Calculated properties

Within r2SCAN, MgRuPtAl [F-43m] is found to have an e-ph coupling constant of 0.117 and a mean free path l_e of conduction electrons at room temperature of 35.10 nm.
Within HSE06, FePdCu2 [P4mm] is found to have a largest atomic spin magnetic moment of 3.434 Bohr magnetons.
Within r2SCAN, CsRbTeF6 [P3] (+1% biaxial strain in the (0001) plane) is found to have a lowest zone-center optical phonon frequency (negative if imaginary) of 40.14 cm⁻¹, a one-third of the trace of the high-frequency dielectric tensor of 2.346, a static refractive index n(0) averaged over directions of 1.532 and a linear birefringence (e-ray index minus o-ray index) of -0.052.
Within HSE06, Sr3Bi2 [P-3m1] is found to have a volume of 40.8 Å^3/atom.
Within r2SCAN, IrRhPt10 [C2/m] (+1.5% biaxial strain parallel to (001)) is found to have a DOS within ~0.4 eV of E_F of 1.469 states/eV per atom, a strain energy of 5.266 meV atom⁻¹ and a mean in-plane normal stress in the tension-positive convention of 3.765 GPa.
MgAuCu2 [I-4m2] was studied in PET-OMAD-S (machine-learned potential), where its volume equals 14.1 Å^3/atom.
In the lab, unstrained GeO2 (P42/mnm) shows a volume of 9.20 Å³/atom (diffraction). Within MACE-MPA-0 (machine-learned potential), α-cristobalite GeO2 [P41212] (-1.5% biaxial strain in the (100) plane) is found to have a volume of 15.7 Å^3/atom.
Within r2SCAN, RbLiZrF6 [P312] (using the RbLiTiF6 cell parameters) (remark: without LO-TO splitting) is found to have a highest phonon wavenumber at q = 0 (without LO–TO splitting) of 593 cm⁻¹.
Measurements on Ir (Fm-3m) find a shear modulus of 200 GPa. Measurements on Ir (fcc, Fm-3m) find a Young's modulus of 517 GPa (293 K, static). hcp Ir was studied in PET-OMAD-S (machine-learned potential), where its arithmetic mean of the Voigt and Reuss shear moduli equals 178.5 GPa, its VRH Young's modulus equals 459.8 GPa, its elastic stiffness constant C11 equals 672.9 GPa, its elastic stiffness constant C12 equals 195.3 GPa, its elastic stiffness constant C13 equals 226.4 GPa and its elastic stiffness constant C33 equals 609.1 GPa.
Within SevenNet-l3i5 (machine-learned potential), LaTlSe2 [R-3m] is found to have a bulk modulus B_0 of 35 GPa.
Within GFN1-xTB (tight binding), 1T-NbSe2 [P-3m1] (remark: without LO-TO splitting) is found to have a highest phonon wavenumber at q = 0 (without LO–TO splitting) of 273 cm⁻¹.
Within PBEsol, HfZrRu2As2 [P-4m2] is found to have a DOS within ~0.2 eV of E_F of 1.173 states/eV per atom, an arithmetic mean of the Voigt and Reuss shear moduli of 50.94 GPa, a VRH Young's modulus of 138.5 GPa, an elastic stiffness constant C11 of 232.7 GPa, an elastic stiffness constant C12 of 126.1 GPa and an elastic stiffness constant C13 of 132.7 GPa.
Al2Se2Te [I41md] (at 4 GPa) was studied in r2SCAN (remark: without LO-TO splitting), where its highest phonon wavenumber at q = 0 (without LO–TO splitting) equals 456 cm⁻¹.
K3InBr4 [I4/mmm] (+2.4% biaxial strain parallel to (001)) was studied in r2SCAN (remark: without LO-TO splitting), where its highest phonon wavenumber at q = 0 (without LO–TO splitting) equals 127 cm⁻¹.
Na4BaP2 [R-3m] was studied in PET-OMat-S+D3(BJ) (machine-learned potential), where its heat of formation equals -0.56 eV per atom.
Within PBEsol, VWSi2C4 [P3m1] (using the HfWSi2C4 cell parameters) is found to have a calculated VBM–CBM gap of 0.00 eV.
Within PET-OMat-S (machine-learned potential), CdSiN2 [I-42d] is found to have a heat of formation of -0.60 eV per atom.
Within PBEsol, YSbV2O8 [P2] is found to have a volume of 14.5 Å^3/atom.
Within HSE06, CaYRh2 [Fm-3m] is found to have a volume of 19.6 Å^3/atom.
Within PBEsol, BaAuZn3 [I4mm] is found to have a lowest zone-center optical phonon frequency (negative if imaginary) of 58.61 cm⁻¹.
Within HISS, KInC2O6 [R-3] (+1.6% biaxial strain parallel to (0001), zero out-of-plane strain) is found to have a calculated VBM–CBM gap of 6.51 eV.
Ag2ZnSiS4 [Pmn21] (+1% biaxial strain parallel to (001)) was studied in PBEsol (remark: doubtful), where its one-third of the trace of the high-frequency dielectric tensor equals 6.773 and its static refractive index n(0) averaged over directions equals 2.603.
In2Ga5N4As3 [Cm] was studied in HSE06, where its volume equals 16.7 Å^3/atom.
Within r2SCAN, HfMoPt4 [Pmmm] (remark: without LO-TO splitting) is found to have a highest phonon wavenumber at q = 0 (without LO–TO splitting) of 193 cm⁻¹.
Within r2SCAN, NaLiMgCl4 [P2/m] is found to have a static relative permittivity of 6.2.
Within TM, MoWB [Cmcm] is found to have a heat of formation of -0.35 eV per atom.
SrMgS2O8 [R-3] was studied in HSE06, where its calculated VBM–CBM gap equals 8.22 eV.
Within r2SCAN, RuNi [P4/nmm] is found to have a volume of 12.1 Å^3/atom.
Within LDA, alpha-GeSe (+1% axial strain in the [010] direction) is found to have a lowest zone-center optical phonon frequency (negative if imaginary) of 29.22 cm⁻¹.
SnGe3Te4 [Pm-3m] was studied in MACE-MPA-0 (machine-learned potential) (remark: doubtful: the cell and its end members may not have kept one structure), where its ΔH_mix relative to SnTe (Fm-3m) and GeTe (Fm-3m) equals 19.60 meV atom⁻¹.
When V3Au (A15, Pm-3n) is measured, the band gap is 0 eV (a metal, no gap). Within HSE06, V3Au [Cmmm] is found to have a calculated VBM–CBM gap of 0.00 eV.
Within PBEsol, Hf2Zr2C [P-3m1] is found to have a heat of formation of -0.41 eV per atom.